DFT results

Ca2ZrTiO6 (P4/mmm) by mBJ (remark: doubtful) -> electron effective mass 0.90 m_e
ordered Zr0.75Ti0.25N (P4/mmm, tetragonal), +0.75% isotropic strain within the (001) plane by PET-MAD-S 1.6 (machine-learned potential) (remark: without LO-TO splitting) -> highest zone-center phonon 593 cm-1
cubic LaAlO3 (Pm-3m, cubic), -1% isotropic strain within the (111) plane by HSE06@PBE -> calculated band gap 5.2 eV [measured: unstrained LaAlO3 (perovskite, R-3c): band gap = 5.6 eV]
RuCoAl2 (I4/mmm, tetragonal) by MS2 -> volume 12 Å³/atom
LiGaMo2O8 (P-1, triclinic), (010) biaxial strain, ε∥ = -3.6%, ε⊥ = 0 by r2SCAN+SOC -> electron effective mass 5.55 m_e
cubic In2Ge2O7 by GGA-PBEsol -> hole mass (harmonic mean over directions) 1.817 m_e
LaCu4Al8 (I4/mmm, tetragonal) by RPBE -> calculated band gap 0.0 eV
V2SbPSe6, sheet by GGA-PBE (remark: doubtful) -> work function 5.0 eV
AgCuO4 (Imma), +2% uniaxial strain along [010] by DFT-LDA -> magnetic moment 0.0 μB/atom
8H-ZnS, (0001) biaxial strain, ε∥ = +1.6%, ε⊥ = 0 by r²SCAN -> electron effective mass 0.19 m_e [measured: unstrained ZnS (F-43m): electron mass = 0.2 m_e (infrared cyclotron resonance in pulsed fields)]
Co3Fe (Pm-3m, cubic) by PET-OMat-S (machine-learned potential) -> formation energy 0.0 eV/atom
β-NaS (P63/mmc) by GW (G₀W₀@PBEsol) -> calculated band gap 2.8 eV
In2GaSb3 (Imm2) by optB88-vdW (remark: without LO-TO splitting) -> highest zone-center phonon 210 cm-1
LaSb2AlO6 (R3), at 7.5 GPa by CHGNet 0.3.0 (machine-learned potential) -> volume 13 Å³/atom
SnMgSeTe (P3m1) by RPBE -> calculated band gap 0.6 eV
Ga5AlSbAs5 (Pm, monoclinic) by GGA-PBE -> density 4.861 g/cm³, mean distance to the nearest neighbour 2.500 Å, lattice constant a 7.146 Å, lattice constant b 4.126 Å, lattice constant c 10.10 Å, β of the conventional cell 90.02 °